Simulation summary

r²SCAN gives Ti3MgO5 (Cm) a total magnetic moment per atom of 0.0 Bohr magnetons per atom.
Experimentally, CuSeS (phase not stated) has a band gap of 0 eV (a metal, no gap). HSE06 gives CuSeS (P213) a theoretical energy band gap of 0.0 eV.
PBE0 predicts that tetragonal double perovskite WCdSr2O6 has a total magnetic moment per atom of 0.0 Bohr magnetons per atom.
GW (G0W0 from r²SCAN) predicts that CsAlS2O8 (P-3) has a theoretical energy band gap of 9.5 eV.
HSE06 gives Be3SrO4 (P-62c) a theoretical smallest direct gap of 5.72 eV.
Experimentally, MnSrO3 (4H hexagonal perovskite, P63/mmc) has a band gap of 2.5 eV (film, UV-Vis transmission). r²SCAN gives low-temperature 4H-MnSrO3 a theoretical smallest direct gap of 2.46 eV.
r²SCAN gives CrNiRh (Ama2) an E_f of 0.0 eV atom⁻¹.
optB86b-vdW gives BiYTe3 (R3m) a theoretical energy band gap of 0.9 eV.